{"compound": "Li2BeGeSe4", "space_group": "I-4", "method": "r²SCAN+D3(BJ)", "theoretical minimum direct band gap [eV]": 2.702}
{"compound": "HfCoP", "space_group": "P-6m2, no. 187", "method": "hybrid DFT (HSE06)", "electronic density of states near the Fermi level (within about 0.2 eV) [states/eV per atom]": 0.359, "average Fermi velocity [10⁵ m/s]": 5.554, "Voigt–Reuss–Hill shear modulus [GPa]": 90.89, "VRH-averaged elastic modulus E [GPa]": 237.8, "c11 [GPa]": 366.0, "c12 [GPa]": 205.1}
{"compound": "MgYSn2", "space_group": "P4/mmm, no. 123", "system": "shear strain of +1.5% between the [001] and [110] directions", "method": "optB88-vdW", "electronic density of states near the Fermi level (within about 0.2 eV) [states/eV per atom]": 0.467, "average Fermi velocity [10⁵ m/s]": 7.266, "E(ε) − E(0) [meV per atom]": 0.356, "τ [GPa]": 0.285}
{"compound": "Mg2Ga3AlO8", "space_group": "R3m, no. 160", "method": "r²SCAN+rVV10", "remark": "doubtful: it includes the strain energy of another functional's geometry", "formation energy from the elements [eV per atom]": -2.61}
{"compound": "Y3SeS2F3", "space_group": "R32, no. 155", "method": "hybrid DFT (HSE06)", "theoretical band gap Eg [eV]": 2.63}
{"compound": "Mo2TiSe6", "space_group": "C2/m, no. 12", "method": "DFT (LDA)", "remark": "doubtful", "electronic density of states near the Fermi level (within about 0.2 eV) [states/eV per atom]": 0.324}
{"compound": "Ta2O5", "space_group": "C2/m, no. 12", "system": "under 9 GPa", "method": "DFT-PBEsol", "volume [Å³ per atom]": 12.9, "experimental value": "Ta2O5 (Pmmm) at ambient pressure: volume = 12.73 Å³/atom (diffraction)"}
{"compound": "Hf2Te", "space_group": "I4/mmm, no. 139", "system": "in the unit cell of Ti2Te", "method": "DFT-PBEsol", "electronic density of states near the Fermi level (within about 0.2 eV) [states/eV per atom]": 0.633, "average Fermi velocity [10⁵ m/s]": 5.577, "intraband plasma frequency ωp (isotropic average) [eV]": 5.664, "ab-plane unscreened plasma frequency [eV]": 5.353, "c-axis Drude plasma frequency [eV]": 6.241, "ρ0λ averaged over transport directions [10⁻¹⁶ Ω m²]": 9.643}
{"compound": "Ga2AlAsTe3", "space_group": "Cm", "method": "PET-OMAD-S (machine-learned potential)", "Voigt–Reuss–Hill shear modulus [GPa]": 24.06, "VRH-averaged elastic modulus E [GPa]": 59.64, "Poisson's ratio (Voigt–Reuss–Hill average)": 0.239, "isotropic aggregate VP [km/s]": 3.649, "vt (polycrystal) [km/s]": 2.136, "Debye temperature from elastic constants [K]": 232.0}
{"compound": "FeRhCoSi", "space_group": "F-43m", "system": "+2% uniaxial strain along [001], other dimensions held", "method": "hybrid DFT (HSE06)", "lowest optical phonon frequency at Γ (imaginary shown as negative) [cm⁻¹]": 202.1}
{"compound": "ZnIn2SnSb4", "space_group": "I-42m, no. 121", "method": "DFT-PBEsol", "lowest optical phonon frequency at Γ (imaginary shown as negative) [cm⁻¹]": 39.50, "orientation-averaged phonon thermal conductivity at 300 K [W/(m·K)]": 9.663, "lattice thermal conductivity perpendicular to the c axis at 300 K [W/(m·K)]": 9.695, "lattice thermal conductivity in the c direction at 300 K [W/(m·K)]": 9.600, "lattice thermal conductivity (κxx + κyy + κzz)/3 at 300 K with one isotope per element [W/(m·K)]": 9.762}
{"compound": "SnTa2S4Se2", "space_group": "C2/m, no. 12", "method": "rVV10", "volume [Å³ per atom]": 22.6}
{"compound": "Na2La2SeS3", "space_group": "Cm, no. 8", "method": "DFT (r2SCAN)", "mean high-frequency relative permittivity": 4.896, "zero-frequency electronic refractive index (directional average)": 2.213}
{"compound": "NaAgFeBr4", "space_group": "P2/m, no. 10", "method": "optB88-vdW", "electronic density of states near the Fermi level (within about 0.4 eV) [states/eV per atom]": 0.423, "spin polarization near EF [%]": -99.97, "maximum site-projected spin moment [μ_B]": 3.516, "energy relative to the composition-weighted average of Ag2FeBr4 and Na2FeBr4 in their Cmmm forms [meV per atom]": 8.736}
{"compound": "MgHg2Be2S5", "space_group": "Imm2, no. 44", "method": "hybrid DFT (HSE06)", "formation energy from the elements [eV per atom]": -0.80}
{"compound": "VTaGe4", "space_group": "C2/m, no. 12", "system": "under 20 GPa", "method": "hybrid DFT (HSE06)", "volume [Å³ per atom]": 13.7}